CoFeNi in Imm2; DFT (PBEsol); magnetic moment 1.58 μB/atom [lab value: Fe0.333Co0.333Ni0.333 (alloy, Fm-3m): saturation moment per atom 1.702 μB (5 K, SQUID magnetometry)]
MnS, film with its surfaces parallel to the (001) planes, around 12 angstroms thick, outermost manganese swapped out for nickel; DFT (PBEsol); magnetic moment 1.11 μB/atom
MnSeO3 in Pnma, (100) surface, 12.0 Å film; DFT (PBEsol) (remark: not the ground state); magnetic moment 1.00 μB/atom
scacchite (Cl2Mn), nanosheet, 1 monolayer; DFT-LDA (remark: not the ground state); magnetic moment 1.67 μB/atom